KTh2Ga2Ge2N2 (P-3m1)
functional: r²SCAN+rVV10
remark: the magnetic order is undecided
largest atomic magnetic moment: 0.07 μ_B
J_s: 0.03 T
magnitude of the spin polarisation of the Fermi-level density of states: 4 %

TiRe2FeAl2 (C2/m), (010) surface
functional: r²SCAN
surface energy: 2.23 J m-2

Y2Ni2I (P6_3/mmc)
functional: r²SCAN
density ρ: 6.05 g/cc
decomposition energy ΔE_d (compound minus competing phases): 12 meV per atom
atomization energy per atom: 4.48 eV atom⁻¹
density of states at the Fermi level: 0.82 per eV per atom

BaAg2SiSe4 (Ama2), H_i center
functional: r²SCAN+rVV10, against HSE06's band edges
formation energy of interstitial H⁺ with the Fermi level at the valence band maximum: 0.65 eV

ZnBe3O4 (I-42m)
functional: r²SCAN
V/N: 8.0 Å3/atom

GdSnTaO6 (P21/c)
functional: r²SCAN
largest atomic magnetic moment: 6.84 μ_B
J_s: 0.00 T
energy advantage of parallel spin alignment over the best alternative arrangement: -1 meV per magnetic atom

Cu3SbTe4 (010) surface (Pmn2_1), slab: large
functional: the study of adsorption in BEEF-vdW (on RPBE's structures)
BEEF-vdW ensemble spread of the H* binding energy: 0.13 eV
BEEF-vdW ensemble standard deviation of the CO adsorption energy: 0.13 eV
σ_BEEF-vdW(ΔE_ads(H) − ΔE_ads(CO)): 0.11 eV

HoGaPO (P6_3/mmc)
functional: r²SCAN
modulus of rigidity: 65 GPa
modulus of elasticity: 162 GPa

CaSnI4 (P2/m)
functional: r²SCAN
density ρ: 4.27 g/cc
decomposition energy ΔE_d (compound minus competing phases): -1 meV per atom
atomization energy per atom: 2.93 eV atom⁻¹

Li6InN3 (C2/m)
functional: r²SCAN
decomposition energy ΔE_d (compound minus competing phases): 7 meV per atom

Bi2Te3 (Fddd)
functional: r²SCAN+rVV10
V/N: 36.4 Å3/atom
measured: Bi2Te3 (R-3m): volume = 33.87 Å³/atom (diffraction)

Tb2Pd2Pb (P4/mbm)
functional: r²SCAN
modulus of rigidity: 30 GPa
modulus of elasticity: 81 GPa